| crystal | symmetry | case | experimental value | functional | V/N [Å³/atom] |
|---|---|---|---|---|---|
| tetragonal In2PAs | P-4m2 | - | - | PBEsol+D3 | 26.6 |
| tetragonal TcNi | P4/mmm | 1:1 superlattice | - | PBE | 12.6 |
| rhombohedral CuTaO3 | R-3c | - | - | r2SCAN | 11.0 |
| tetragonal CsKAl2F8 | P-4m2 | 1:1 superlattice | - | r2SCAN | 17.5 |
| trigonal GeSSe | P3m1 | - | - | PBE+D3(BJ) | 20.8 |
| monoclinic TaWMo2As2P2 | Pm | 1:1 superlattice | - | PBE | 15.8 |
| rhombohedral Ba2TaSnO6 | R-3m | 2:2 superlattice | - | MACE-MPA-0 (machine-learned potential) | 15.4 |
| wurtzite HgS | P63mc | - | HgS (F-43m): volume = 25.05 Å³/atom (diffraction) | PET-MAD-S 1.6 (machine-learned potential) | 26.2 |
| cubic MgCd3S4 | P-43m | - | - | MACE-MPA-0 (machine-learned potential) | 25.5 |
| monoclinic Ta2AsP | Cm | - | - | SevenNet-0 (machine-learned potential) | 16.9 |
| rhombohedral perovskite lanthanum aluminate | - | - | volume = 10.85 Å³/atom (diffraction) | BLYP | 11.6 |
| hexagonal InAlO3 | P63/mmc | - | - | PBEsol | 10.9 |
| orthorhombic ZnHgS2 | Pmn21 | - | - | PW91 | 23.6 |
| cubic Cs2TlInCl6 | Fm-3m | 1:1 superlattice | - | PBE | 35.7 |
| monoclinic PtPdTe2Se2 | P2/m | 1:1 superlattice | - | AM05 | 22.7 |
| TiVMo2N4 | P-6m2 | 1 + 1 superlattice | - | PET-OMat-S (machine-learned potential) | 9.7 |